First-principles data

Task: estimate the r²SCAN result for A15 V3Si in Pm-3n.
Answer: unit-cell parameter a 4.677 Å
When it is measured, a = 4.728 Å (A15).

Task: estimate the optB86b-vdW result for rock-salt argentous fluoride in #225.
Answer: V/N 15.1 Å3/atom
Experimentally, it has a volume of 14.89 Å³/atom (diffraction).

Task: estimate the PBE+D3 result for rock-salt NaCl (remark: without LO-TO splitting).
Answer: ω_max(Γ) 177 1/cm
Experiment gives NaCl (Fm-3m) a highest zone-centre phonon of 164 cm⁻¹ (film, far-infrared transmission).

Q: What does vdW-DF-cx give for AuCu3-type TmPt₃ (remark: 4f moments left out)?
A: The net magnetization is 0.00 μ_B/atom.

Task: estimate the revTPSS result for omeiite (OsAs₂).
Answer: formation energy per atom -0.21 eV atom⁻¹

Q: What does GGA-PBE give for α-cerium dicarbide?
A: The net magnetization is 0.00 μ_B/atom.

Task: estimate the PET-OMat, harmonic, on a structure that the potential relaxed and DFT didn't result for spinel LiTi2O4 in Fd-3m (remark: without LO-TO splitting).
Answer: ω_max(Γ) 602 1/cm
In experiments on LiTi2O4 (Fd-3m), the highest zone-centre phonon is 625.4 cm⁻¹ (film, 294 K, polarised Raman scattering).

Q: What does r²SCAN0 give for wurtz-stannite CZSiS?
A: The calculated smallest direct gap is 3.69 eV.
When it is measured, the smallest direct gap is 3.39 eV (wurtz-stannite, single crystal, E perpendicular to c, extrapolated to 0 K, piezoreflectance).

Task: estimate the optB86b-vdW result for wurtzite-stannite Cu2CdGeS4 in Pmn21.
Answer: formation energy per atom -0.44 eV atom⁻¹

Q: What does vdW-DF-cx give for C14 HfMn2 in P63/mmc?
A: The V/N is 13.6 Å3/atom.
When it is measured, the volume is 14.79 Å³/atom (diffraction).

Task: estimate the rev-vdW-DF2 result for Zr₅Pb₃ in #193.
Answer: V/N 23.4 Å3/atom
In the lab, it shows a volume of 23.04 Å³/atom (diffraction).

Q: What does MS2 give for fcc Ir in Fm-3m?
A: The P-wave velocity is 5.68 km/s, the transverse speed of sound is 3.32 km/s and the Debye temperature (ΘD) is 454 K.
In the lab, Ir (Fm-3m) shows a longitudinal speed of sound of 5.416 km/s (cubic, 0 K), a transverse speed of sound of 3050 m/s (fcc) and a Debye temperature of 420 K (calorimetric, limit T to 0 K).

Task: estimate the r²SCANh result for double perovskite Cs2NaFeCl6 in Fm-3m.
Answer: formation energy per atom -1.90 eV atom⁻¹

Task: estimate the LAK result for LaPt in #63.
Answer: unit-cell parameter a 4.055 Å, cell length b 11.411 Å and cell parameter along the c axis 4.661 Å
Experimentally, LaPt (Cmcm) has a = 3.974, b = 11.037, c = 4.558 Å (on the paper's own axes).

Q: What does HSE give for cubic strontium titanium trioxide in #221 (remark: of the electrons alone, at long wavelengths)?
A: The refractive index (RI) is 2.25 and the birefringence magnitude is 0.000.
Experiment gives it a refractive index of 2.3853 (at 640 nm). Experiment gives SrTiO3 (phase not stated) a size of the birefringence of 0.0024 (single crystal, fully 18O-substituted, approximate low-temperature maximum, under 1.40 kV/cm along [110], rotating analyzer).

Q: What does r²SCANh give for ScCu2 in I4/mmm?
A: The formation energy per atom is -0.25 eV atom⁻¹.

Q: What does vdW-DF2 give for rock-salt lanthanum monosulphide?
A: The elastic stiffness coefficient c33 is 162 GPa, the elastic stiffness coefficient c44 is 21.6 GPa and the elastic stiffness coefficient c66 is 21.6 GPa.

Q: What does optB88-vdW give for half-Heusler titanium cobalt antimonide in #216?
A: The elastic stiffness coefficient c33 is 257 GPa, the elastic stiffness coefficient c44 is 65.4 GPa and the elastic stiffness coefficient c66 is 65.4 GPa.

Q: What does r²SCAN+D4 give for α-manganese monoarsenide?
A: The spin magnetic moment μS on the manganese atom is 3.69 μ_B and the spin magnetic moment μS on the arsenic atom is 0.17 μ_B.
In the lab, MnAs (P63/mmc) shows an ordered moment of 2.7 μB (NiAs type, powder, for Mn, 293 K, magnetic form factor extrapolated to zero scattering vector, neutron diffraction) and an ordered moment of 0.23 μB (NiAs type, for As, magnitude only, polarized neutron diffraction).

Q: What does r²SCANh give for CsLu₇S₁₁ in #64?
A: The unit-cell parameter a is 15.314 Å, the cell length b is 13.371 Å and the cell parameter along the c axis is 18.804 Å.
When it is measured, a = 15.228, b = 13.357, c = 18.777 Å (293 K, diffraction, on the paper's own axes).

Q: What does GGA-PBE give for Ni3Sn4 in C2/m?
A: The V/N is 18.3 Å3/atom.
In the lab, it shows a volume of 17.86 Å³/atom (diffraction).

Task: estimate the r²SCAN+D3 result for gamma′-tetrairon mononitride in #221.
Answer: net magnetization 2.17 μ_B/atom
In experiments on it, the saturation moment per atom is 1.77 μB.

Q: What does optB88-vdW give for K₂CuGa₃Se₆ in #15?
A: The unit-cell parameter a is 11.126 Å, the cell length b is 11.147 Å, the cell parameter along the c axis is 20.836 Å and the unit cell parameter beta is 97.76 deg.

Q: What does r²SCAN0 give for Cr₂SiO₄ (chromous orthosilicate) in #70?
A: The unit-cell parameter a is 5.663 Å, the cell length b is 9.658 Å and the cell parameter along the c axis is 11.134 Å.
Experiment gives Cr2SiO4 (Fddd) a = 5.701, b = 9.585, c = 11.165 Å (diffraction, on the paper's own axes).